Simulation summary

According to PET-OMAD-S (machine-learned potential), cubic ZnPd2In (#225) has an average volume per atom of 15.5 Å3/atom.

According to GGA-PBEsol, trigonal Cr2MoVN4 (#156) (+2.4% biaxial strain in the (0001) plane) has an average volume per atom of 8.8 Å3/atom.

According to r²SCAN, Mg2HfS3O (Cm) has an average volume per atom of 21.1 Å3/atom.

According to GGA-PBEsol, hexagonal Cu2Si (#189) has an average volume per atom of 11.9 Å3/atom.

At the DFT-LDA level, cubic TiTaMoRh (#216) shows an average volume per atom of 15.0 Å3/atom.

According to MACE-MPA-0 (machine-learned potential), ZrNbGe (P4/nmm) has an average volume per atom of 18.8 Å3/atom.

According to HSE, ε-Ag3Sn (Pmmn) (-0.75% uniaxial strain along [010]) has an average volume per atom of 19.0 Å3/atom. In experiments on unstrained Ag3Sn (Pmmn), the volume is 18.49 Å³/atom (diffraction).

At the r²SCAN level, α-cristobalite GeO2 (P41212) shows an average volume per atom of 14.7 Å3/atom. When GeO2 (P42/mnm) is measured, the volume is 9.26 Å³/atom (diffraction).